{"compound": "cubic ordered RbTa₀.₅Nb₀.₅O₃", "space_group": "Fm-3m, no. 225", "method": "GW (G0W0 from PBE)", "computed E_gap [eV]": 2.55}
{"compound": "rhombohedral ordered Sc₀.₅In₀.₅N", "space_group": "R-3m, no. 166", "system": "-0.8% biaxial strain in the (0001) plane", "method": "PW91", "computed E_gap [eV]": 1.81}
{"compound": "cubic calcium titanate", "space_group": "Pm-3m, no. 221", "method": "DFT (PBE)", "computed E_gap [eV]": 1.83, "measured": "CaTiO3 (perovskite): band gap = 3.5 eV (approximate value)"}
{"compound": "LuScSi2O7", "space_group": "C2", "system": "-0.8% biaxial strain in the (010) plane", "method": "B3LYP", "computed E_gap [eV]": 7.00}
{"compound": "trigonal Ge₂Si", "space_group": "P3m1, no. 156", "method": "DFT (r2SCAN)", "computed E_gap [eV]": 0.75}
{"compound": "orthorhombic Y₂NBr₃", "space_group": "Ibam, no. 72", "system": "at 3 GPa", "method": "WC", "computed E_gap [eV]": 2.75}
{"compound": "ordered HfPtSe₁.₅S₂.₅", "system": "free-standing 2D crystal", "method": "r²SCAN+rVV10", "computed E_gap [eV]": 1.14}
{"compound": "monoclinic Hf₃SiO₈", "space_group": "C2/m, no. 12", "method": "GW (G0W0 from PBE)", "computed E_gap [eV]": 4.33}
{"compound": "Rb4Ca3CdCl12", "space_group": "Im-3m", "system": "+0.75% uniaxial strain along [001]", "method": "HSE06@PBE", "computed E_gap [eV]": 6.14}
{"compound": "Pb2SeSO6", "space_group": "Pm", "system": "-1% biaxial strain in the (010) plane", "method": "HSE06@PBE", "computed E_gap [eV]": 4.13}
{"compound": "trigonal MgGe₂SnTe₅", "space_group": "P3m1, no. 156", "method": "DFT (PBE)", "computed E_gap [eV]": 0.00}
{"compound": "cubic Rh (rhodium)", "space_group": "Fm-3m, no. 225", "system": "at 3 GPa", "method": "DFT (PBE)", "computed E_gap [eV]": 0.00, "measured": "Rh (Fm-3m) at ambient pressure: band gap = 0 eV (a metal, no gap)"}
{"compound": "trigonal SrSnMoO₆", "space_group": "P312, no. 149", "method": "HSE06@PBE", "computed E_gap [eV]": 3.80}
{"compound": "CdBeF4", "space_group": "Cmmm", "method": "GW (G0W0 from PBE)", "computed E_gap [eV]": 6.98}
{"compound": "trigonal ordered CdS₀.₂₅Se₀.₂₅Te₀.₅", "space_group": "P3m1, no. 156", "system": "+2% uniaxial strain along [0001], other dimensions held", "method": "DFT (r2SCAN)", "computed E_gap [eV]": 0.49}
{"compound": "trigonal CaBe₂As₂", "space_group": "P-3m1, no. 164", "system": "-1% uniaxial strain along [0001]", "method": "HSE06@PBE", "computed E_gap [eV]": 1.35}
{"compound": "tetragonal ordered LiCl₀.₂Br₀.₈", "space_group": "I4/mmm, no. 139", "method": "PBEsol+D3", "computed E_gap [eV]": 5.27}
{"compound": "trigonal ordered In₀.₂₅Ga₀.₇₅Te₀.₂₅Se₀.₇₅", "space_group": "P3m1, no. 156", "system": "-0.75% biaxial strain in the (0001) plane", "method": "r²SCAN+rVV10", "computed E_gap [eV]": 1.00}
{"compound": "trigonal TiMoN₂", "space_group": "P-3m1, no. 164", "system": "on the lattice of ZrMoN2", "method": "r²SCAN+rVV10", "computed E_gap [eV]": 0.00}
{"compound": "trigonal TaMoN₂", "space_group": "P-3m1, no. 164", "method": "LAK", "computed E_gap [eV]": 0.00}
{"compound": "cubic calcium fluoride", "system": "-0.5% biaxial strain in the (001) plane", "method": "HSE06@PBE", "computed E_gap [eV]": 9.23, "measured": "unstrained CaF2 (fluorite, Fm-3m): band gap = 12.0 eV"}
{"compound": "hexagonal CsBa₂PI₂", "space_group": "P-6m2, no. 187", "system": "on the lattice of CsBa2PBr2", "method": "GW (G0W0 from LDA)", "computed E_gap [eV]": 1.95}
{"compound": "InSbTe₃", "system": "free-standing 2D crystal", "method": "PBEsol+D3+SOC", "computed E_gap [eV]": 0.20}
{"compound": "tetragonal ScNbO₄ (scandium niobate)", "space_group": "P-4m2, no. 115", "system": "at 16 GPa", "method": "hybrid DFT (HSE06)", "computed E_gap [eV]": 3.30, "measured": "ScNbO4 (monoclinic wolframite-type, P2/c) at ambient pressure: band gap = 4.8 eV (powder, UV-vis diffuse reflectance)"}